First-principles data

[r²SCAN] rhombohedral BaHfF₆ (space group R-3, #148): centroid of the occupied Ba p-projected density of states = -8.14 eV, E_min(F p band) − E_max(Ba p band) = 4.70 eV
[r2SCAN+rVV10] Hf4TaNb3O18 (space group P1), no spin: density ρ = 9.15 g/cm^3, atomisation energy per atom = 7.50 eV per atom
[r²SCAN] cubic CeSn₃ (space group Pm-3m, #221): volume per atom = 26.6 Å^3/atom; vs experiment: volume = 26.14 Å³/atom (diffraction)
[r²SCAN] tetragonal Y₃Mn₂CoSi₃ (space group P4/nmm, #129): maximum atomic magnetic moment μ_max = 3.57 μB, μ_0M_s = 0.03 T, spin polarization ratio at the Fermi energy (absolute value) = 3 %, lowest energy among non-FM spin configurations, referenced to FM = -139 meV per magnetic atom